Task: estimate the DFT (PBEsol) result for rhombohedral TaWCN (space group R3m) (-1.5% uniaxial strain along [0001]).
Answer: density of states within about 0.2 eV of the Fermi energy 0.328 states/eV per atom, mean magnitude of the group velocity on the Fermi surface 6.605 10⁵ m/s, strain-induced change in total energy 2.463 meV/atom and uniaxial tensile stress (negative in compression) -4.823 GPa

Task: estimate the DFT (PBEsol) result for titanium nitride (-1% biaxial strain in the (001) plane).
Answer: density of states within about 0.2 eV of the Fermi energy 0.394 states/eV per atom, mean magnitude of the group velocity on the Fermi surface 7.429 10⁵ m/s, strain-induced change in total energy 4.391 meV/atom and average in-plane stress (tensile positive) -7.628 GPa

Task: estimate the DFT (PBEsol) result for orthorhombic La$_2$AlInGeSi (space group Imm2) (+1.5% uniaxial strain along [100]).
Answer: density of states within about 0.2 eV of the Fermi energy 0.262 states/eV per atom, strain-induced change in total energy 1.087 meV/atom and uniaxial tensile stress (negative in compression) 1.129 GPa

Task: estimate the DFT (PBE) result for monoclinic W$_2$VGeSi$_5$ (space group Cm).
Answer: density of states within about 0.2 eV of the Fermi energy 0.325 states/eV per atom

Task: estimate the r2SCAN meta-GGA result for hexagonal hafnium nitride (space group P6$_3$/mmc).
Answer: density of states within about 0.2 eV of the Fermi energy 0.243 states/eV per atom

Task: estimate the DFT (PBEsol) result for trigonal Ge$_3$C (space group P3m1) (-2.4% uniaxial strain along [11-20]).
Answer: density of states within about 0.2 eV of the Fermi energy 0.184 states/eV per atom, strain-induced change in total energy 3.820 meV/atom and uniaxial tensile stress (negative in compression) -2.785 GPa

Task: estimate the WC result for rhombohedral Mo$_2$Zr$_2$TiN$_5$ (space group R$\bar{3}$m) (remark: doubtful: the k-mesh, or the interpolation on it, may be too coarse).
Answer: density of states within about 0.2 eV of the Fermi energy 0.511 states/eV per atom

Task: estimate the DFT (PBE) result for hexagonal CeZn$_5$ (space group P6/mmm) (remark: doubtful: the pseudopotential, basis or grid may have caused an error).
Answer: density of states within about 0.2 eV of the Fermi energy 0.357 states/eV per atom, spin polarization P close to the Fermi level 8.22 % and max. atomic spin moment m$_s$ 1.018 μ_B

Q: What does DFT (PBE) give for cubic WNi$_2$Al (space group Fm$\bar{3}$m)?
A: The density of states within about 0.2 eV of the Fermi energy is 0.676 states/eV per atom and the mean magnitude of the group velocity on the Fermi surface is 3.753 10⁵ m/s.

Q: What does r2SCAN meta-GGA give for hexagonal MoSiC$_2$ (space group P6$_3$mc) (+2% biaxial strain in the (10-10) plane)?
A: The density of states within about 0.2 eV of the Fermi energy is 0.340 states/eV per atom.

Q: What does r2SCAN meta-GGA give for monoclinic ordered NiGe$_{0.25}$Si$_{0.75}$ (space group Pm) (+1% uniaxial strain along [010])?
A: The density of states within about 0.2 eV of the Fermi energy is 0.251 states/eV per atom.

Q: What does DFT (PBE) give for V4TiCN4 (space group P3m1)?
A: The density of states within about 0.2 eV of the Fermi energy is 0.453 states/eV per atom, the spin polarization P close to the Fermi level is 6.52 % and the max. atomic spin moment m$_s$ is 0.353 μ_B.

Q: What does PW91 give for a sheet of HfSnS2Se2?
A: The density of states within about 0.2 eV of the Fermi energy is 0.130 states/eV per atom.

Task: estimate the DFT (PBEsol) result for hexagonal CdGeAs$_4$P$_2$ (space group P$\bar{6}$m2).
Answer: density of states within about 0.2 eV of the Fermi energy 0.421 states/eV per atom

Q: What does DFT (PBEsol) give for Ta2NbPC2 (space group Pm) (on the lattice of Ta2NbPN2)?
A: The density of states within about 0.2 eV of the Fermi energy is 0.581 states/eV per atom.

Q: What does DFT-LDA give for orthorhombic Ag$_5$CuIn$_2$ (space group Pmm2)?
A: The density of states within about 0.2 eV of the Fermi energy is 0.341 states/eV per atom.

Q: What does DFT (PBEsol) give for monoclinic HfTi$_3$Si$_3$Ge (space group Pm) (-0.8% biaxial strain in the (010) plane)?
A: The density of states within about 0.2 eV of the Fermi energy is 0.271 states/eV per atom, the strain-induced change in total energy is 1.991 meV/atom and the average in-plane stress (tensile positive) is -2.301 GPa.

Task: estimate the DFT (PBE) result for rocksalt lanthanum phosphide (space group Fm$\bar{3}$m) (-1.5% biaxial strain in the (001) plane) (remark: doubtful).
Answer: density of states within about 0.2 eV of the Fermi energy 0.097 states/eV per atom

Q: What does TPSS give for tetragonal NiCoSi$_2$ (space group P4/mmm)?
A: The density of states within about 0.2 eV of the Fermi energy is 0.505 states/eV per atom and the mean magnitude of the group velocity on the Fermi surface is 4.005 10⁵ m/s.

Task: estimate the r2SCAN meta-GGA result for monoclinic Au$_3$CuSn$_4$ (space group P2/m) (-3% uniaxial strain along [001], other dimensions held).
Answer: density of states within about 0.2 eV of the Fermi energy 0.307 states/eV per atom, strain-induced change in total energy 7.927 meV/atom and uniaxial tensile stress (negative in compression) -3.849 GPa

Task: estimate the r²SCAN+rVV10 result for tetragonal LuNbO$_2$Se$_2$ (space group P$\bar{4}$m2) (at 8 GPa).
Answer: density of states within about 0.2 eV of the Fermi energy 0.227 states/eV per atom

Task: estimate the DFT (PBE) result for tetragonal Ca$_2$TiCrO$_6$ (space group P4/mmm) (at 8 GPa).
Answer: density of states within about 0.2 eV of the Fermi energy 0.296 states/eV per atom, spin polarization P close to the Fermi level 97.17 % and max. atomic spin moment m$_s$ 1.791 μ_B

Task: estimate the revTPSS result for PbSiSb2 (space group R3m).
Answer: density of states within about 0.2 eV of the Fermi energy 0.284 states/eV per atom and mean magnitude of the group velocity on the Fermi surface 5.241 10⁵ m/s

Task: estimate the DFT (PBE) result for bcc sodium (at 6 GPa).
Answer: density of states within about 0.2 eV of the Fermi energy 0.372 states/eV per atom, mean magnitude of the group velocity on the Fermi surface 11.70 10⁵ m/s, ħω_p (directional average) 7.088 eV and direction-averaged resistivity scaling figure of merit (ρ$_{0λ}$) 11.08 10⁻¹⁶ Ω m²
Experiment gives Na (Im-3m) at ambient pressure a plasma energy of 5.7 eV (by fitting optical data).